Simulation summary

| crystal | symmetry | system | method | formation energy [eV/atom] | lab value |
|---|---|---|---|---|---|
| Hf₂Lu₂O₇ pyrochlore | - | - | HSE06 | -3.6 | - |
| monoclinic lithium molybdenum oxide Li₄Mo₃O₁₁ | #5 | - | r²SCAN | -2.2 | - |
| orthorhombic intermetallic CaCu₂Ga | #51 | - | r²SCAN | -0.3 | - |
| orthorhombic AgLaOSe | #67 | - | r²SCAN | -2.2 | - |
| Hg2GeSe4 | I-4 | - | r2SCAN+rVV10 | -0.3 | - |
| monoclinic strontium niobium nitride Sr₂NbN₃ | #15 | - | r²SCAN | -1.3 | - |
| monoclinic Mg₃Na₂C₆Cl₈ | #12 | - | r2SCAN+rVV10 | -1.5 | - |
| orthorhombic iron cobalt germanide FeCo₅Ge₆ | #65 | - | r²SCAN | 0.0 | - |
| rhombohedral magnesium zinc phosphide MgZn₂P₂ | #160 | - | r²SCAN | -0.5 | - |
| cubic cobalt oxide Co₅O₈ | #216 | - | r²SCAN | -1.2 | - |
| LaSn | I41/amd | - | PBE | -0.8 | - |
| orthorhombic ThC₂Cl₂ | #59 | - | r2SCAN+rVV10 | -1.0 | - |
| tetragonal Sr₄O₉P₂ | #121 | - | r²SCAN | -3.0 | - |
| orthorhombic gadolinium tin sulfide Gd₂SnS₅ | #55 | - | r2SCAN+rVV10 | -1.7 | - |
| tetragonal CoGeAsO₆ | #102 | no spin | PBE | -1.2 | - |
| trigonal In₂MgTe₂I₂ | #156 | - | r2SCAN+rVV10 | -0.8 | - |
| Rb2Mn3S4 | Ibam | - | r²SCAN | -1.3 | - |
| β-FeLiPO₄ | - | - | PBE+U | -2.4 | FeLiPO4 (Pnma): formation enthalpy = -1616 kJ/mol (high-temperature drop calorimetry) |
| orthorhombic Cr₂Li₃SiF₁₂ | #70 | - | r2SCAN+U | -3.1 | - |
| rhombohedral sodium thallium chromium chloride NaTlCr₂Cl₆ | #146 | - | r2SCAN+rVV10 | -1.5 | - |
| rhombohedral tin phosphide Sn₄P₃ | #166 | - | r²SCAN | 0.0 | - |
| tetragonal copper nickel oxide CuNi₄O₅ | #87 | - | r²SCAN | -1.0 | - |
| tetragonal cesium potassium bismuth fluoride Cs₂KBiF₆ | #87 | - | r2SCAN+rVV10 | -2.9 | - |
| YbLu2Te4 | C2/m | - | r2SCAN+rVV10 | -1.6 | - |
| rhombohedral lithium yttrium copper telluride LiY₂CuTe₄ | #160 | - | r2SCAN+rVV10 | -1.3 | - |
| monoclinic AsSeI | #14 | - | r2SCAN+D4 | -0.2 | - |
| trigonal Si₂O₃ClF | #143 | - | optB86b-vdW | -2.6 | - |
| tetragonal intermetallic Ni₁₁Ga₉ | #83 | no spin | r²SCAN | -0.3 | - |
| LiLa2TaO6 | P21/c | - | HSE06 | -3.2 | - |
| orthorhombic intermetallic ThScMn₄ | #36 | - | r²SCAN | -0.1 | - |
| CrOF | I4/m | - | r2SCAN+rVV10 | -2.7 | - |
| orthorhombic Nb₃O₆N | #44 | - | r²SCAN | -2.5 | - |